First-principles data

Compound	Symmetry	Case	Theory	Remark	Volume [Å³/atom]	experiment
Ti2SnSe6	P-3m1, No. 164	-	rVV10	-	24.1	-
α′-Ag3In	Pm-3m	+0.5% uniaxial strain along [111]	WC	doubtful: the k-mesh, or the interpolation on it, may be too coarse	18.1	unstrained Ag3In (Pm-3m): volume = 17.79 Å³/atom (diffraction)
FeHfF6	R-3m, No. 166	-	PET-OMat-S (machine-learned potential)	-	17.1	-
PbGe5C2	Pmm2, No. 25	-	PET-OMAD-S (machine-learned potential)	-	18.5	-
A15 Ta3Au	-	-	r²SCAN+SOC	-	17.6	volume = 17.78 Å³/atom (diffraction)
β-V2O5	P21/m	+2.4% uniaxial strain along [100]	DFT-LDA	-	11.0	unstrained V2O5 (Pmmn): volume = 12.80 Å³/atom (292 K, diffraction)
Sr2PtAgN	P4/mmm, No. 123	-	r²SCAN	-	22.6	-
Sr4GeSeI2	P2/m	-	TM	-	35.6	-
AgRhPdZn	F-43m, No. 216	-	DFT-LDA	-	14.1	-
Pb4SiGe3	P3m1, No. 156	-2.25% (10-10) biaxial strain	optB88-vdW	-	32.1	-
Cu4HfTe4	I-42m, No. 121	-	PET-OMAD-S (machine-learned potential)	-	24.0	-
Zr2NbC2N	P-3m1, No. 164	-	MS2	-	12.1	-
Co7Al	Fm-3m, No. 225	-	r²SCAN	-	11.1	-
cinnabar HgTe	-	-	r²SCAN+D4	-	31.5	HgTe (F-43m): volume = 33.50 Å³/atom (diffraction)
Ag2CdGeSe2Te2	C2, No. 5	+0.5% strain applied along the [010] axis	GGA-PBEsol	-	28.3	-
CuAl2-type AgIn2	-	-	DFT-LDA	-	21.1	volume = 22.17 Å³/atom (diffraction)